DFT results

compound & symmetry & system & method & remark & calculated maximum gap around the Fermi energy [eV] & calculated ε(lowest unoccupied) − ε(highest occupied) [eV] & experiment \\
\hline
AgHF2 & R-3m & neutral F vacancy, 52-atom cell & PBE & - & 1.271 & 0.098 & - \\
KLaS4Si & P2_1/m & - & HSE06@PBE & - & 3.796 & 3.796 & - \\
Al7As2P2Sb3 & R3m & silicon substitutional on phosphorus (site 2 of 2), 16.7% Si doping & LAK & - & 1.196 & 0.000 & - \\
Ag2O8ReTc & I-4 & neutral oxygen-site vacancy (next to 1 Tc), 24-atom supercell & HSE06 & - & 2.135 & 2.135 & - \\
La2LuO6Y & Pm & - & r2SCAN+rVV10 & - & 4.337 & 4.337 & - \\
InGaPAs & P3m1 & - & HSEsol & - & 0.712 & 0.712 & - \\
B2PSb & P3m1 & neutral phosphorus on the antimony site, 36-atom supercell & HSE06@PBE & - & 1.093 & 1.093 & - \\
AgCrSe2 & R3m & with +1% equibiaxial strain applied parallel to (0001) & AM05 & doubtful & 0.484 & 0.484 & unstrained AgCrSe2 (ordered layered phase, R3m): band gap 0.5 eV (single crystal, optical conductivity from reflectivity) \\